{"compound": "CuLiO2", "space_group": "C2/m", "method": "r2SCANh", "net magnetic moment μ [μ_B/atom]": 0.00}
{"compound": "NaBeP", "space_group": "P213", "method": "hybrid DFT (HSE06)", "calculated Eg [eV]": 2.09}
{"compound": "NbCaBaNaO5", "space_group": "P4/nmm", "method": "DFT (r2SCAN)", "net magnetic moment μ [μ_B/atom]": 0.00}
{"compound": "Mn3W2Cl12", "space_group": "C2/m", "method": "r2SCAN+U+rVV10", "theoretical density [g/cm3]": 3.75}
{"compound": "MnThTe3", "space_group": "Cmcm", "method": "r2SCAN+rVV10", "theoretical density [g/cm3]": 7.54, "energy above the convex hull of competing phases [meV per atom]": -24, "cohesive energy of the solid [eV per atom]": 4.57}
{"compound": "TlPtGd2", "space_group": "P4/mmm", "method": "DFT (r2SCAN)", "volume per atom [Å³ per atom]": 25.4}
{"compound": "Y2OCl4", "space_group": "P2_1/m", "method": "r2SCAN+rVV10", "theoretical density [g/cm3]": 3.77, "energy above the convex hull of competing phases [meV per atom]": 44, "cohesive energy of the solid [eV per atom]": 5.40}
{"compound": "GeHCl3", "space_group": "P2_1/c", "method": "r2SCAN+D4", "calculated Eg [eV]": 5.06}
{"compound": "Zn2Sr2NaN3", "space_group": "I4/mmm", "method": "DFT (r2SCAN)", "E_f [eV per atom]": -0.45}
{"compound": "CrFeCu2S4", "space_group": "I-42m", "method": "DFT (r2SCAN)", "volume per atom [Å³ per atom]": 18.1}
{"compound": "Al2MnO5", "space_group": "C2/m", "method": "r2SCAN+U", "shear modulus [GPa]": 103, "tensile modulus [GPa]": 253}
{"compound": "Ba2BiH", "space_group": "R-3m", "method": "DFT (r2SCAN)", "calculated minimum vertical gap between the valence and conduction bands [eV]": 1.67}
{"compound": "IrSc2O6", "space_group": "P-31m", "method": "DFT (r2SCAN)", "E_f [eV per atom]": -2.32}
{"compound": "PdMg2F6", "space_group": "P-31m", "method": "r2SCAN+rVV10", "site magnetic moment (max.) [Bohr magnetons]": 1.41, "magnetisation μ0M [T]": 0.00, "energy of the lowest non-ferromagnetic order relative to the ferromagnetic state [meV per magnetic atom]": -1}
{"compound": "VFeTe", "space_group": "F-43m", "method": "DFT-PBEsol", "theoretical density [g/cm3]": 8.22, "total density of states (TDOS) at EF [per eV per atom]": 0.76}
{"compound": "Pb2SiS4", "space_group": "P2_1", "method": "DFT-PBE", "volume per atom [Å³ per atom]": 27.3, "expt.": "Pb2SiS4 (P21/c): volume 24.43 Å³/atom (diffraction)"}